Calculated properties

Within r2SCAN+rVV10, NbSiAs [P4/nmm] is found to have a volume of 16 Å³/atom. In experiments on it, the volume is 16.04 Å³/atom (diffraction).
Fe2Y3C3 [I4/mmm, no. 139] was studied in r²SCAN, where its energy of formation equals -0.3 eV/atom.
Cs2Zn3Nb2S9 [P1] was studied in evGW0 from r2SCAN, where its least direct gap by evGW0 equals 3.77 eV.
ZrKCs2OF5 [I4mm, no. 107] was studied in r²SCAN, where its net moment equals 0.0 μB/atom.
Within HSE, In2BiTe2 [P-3m1, no. 164] is found to have a calculated band gap of 0.4 eV.
Within HSE, Hf2S [P63/mmc, no. 194] is found to have a calculated band gap of 0.0 eV.
Cd3Sm [R-3m, no. 166] was studied in r²SCAN, where its density equals 8.30 g/cm³, its energy above competing phases equals 59 meV/atom and its states at Fermi level equals 0.89 per eV per atom.
Within r²SCAN, Ag2Gd [Imma, no. 74] is found to have an energy of formation of -0.2 eV/atom.